* Y4Sc3InN8 in Imm2, Hf substituting for Y (site 4 of 4), 1 in 8: DFT-HSE06 calculated widest gap near the Fermi level 1.062 eV, calculated gap between filled and empty levels 0.000 eV
* SnZnS2 in P63mc: vdW-DF-cx calculated widest gap near the Fermi level 0.344 eV, calculated gap between filled and empty levels 0.344 eV
* RbTl2InBr4 in P2/m, neutral Tl-on-Br antisite (next to 1 In, 2 Rb and 3 Tl), 32-atom cell: RS-DDH (remark: doubtful) calculated widest gap near the Fermi level 1.382 eV, net spin moment of the cell 2 μB, largest spin moment on one atom 0.489 μB
* ordered W0.25Mo0.75S0.5Se1.5 in Pmm2: GFN1-xTB (tight binding) (remark: doubtful: it relaxed to a cell whose proportions differ from the given one's by over 8%) calculated widest gap near the Fermi level 1.139 eV, calculated gap between filled and empty levels 1.139 eV
* MgO2 in Pa-3, scandium incorporated on the magnesium sublattice, substituted fraction x = 1/16: DFT-HSE06 calculated widest gap near the Fermi level 4.658 eV, calculated gap between filled and empty levels 0.000 eV, net spin moment of the cell 1 μB, largest spin moment on one atom 0.146 μB [experiment: MgO2 (Pa-3): optical gap = 4.41 eV (nanostructure, UV-Vis absorption)]
* 3R-GaCuO2: GW (G₀W₀@r2SCAN) calculated widest gap near the Fermi level 2.290 eV, calculated gap between filled and empty levels 2.290 eV [experiment: band gap = 2.55 eV (powder, optical absorption)]
* NbAg3S4 in P-43m: DFT-r2SCAN calculated widest gap near the Fermi level 1.869 eV, calculated gap between filled and empty levels 1.869 eV
* Cu3Nb2O8 in P-1, Sc substituting for Cu (site 2 of 2), 8.33% Sc: HSE12 (remark: not the ground state; doubtful) calculated widest gap near the Fermi level 2.528 eV [experiment: Cu3Nb2O8 (P-1): band gap = 2.5 eV (film, 145 nm, 295 K, UV-vis absorption edge)]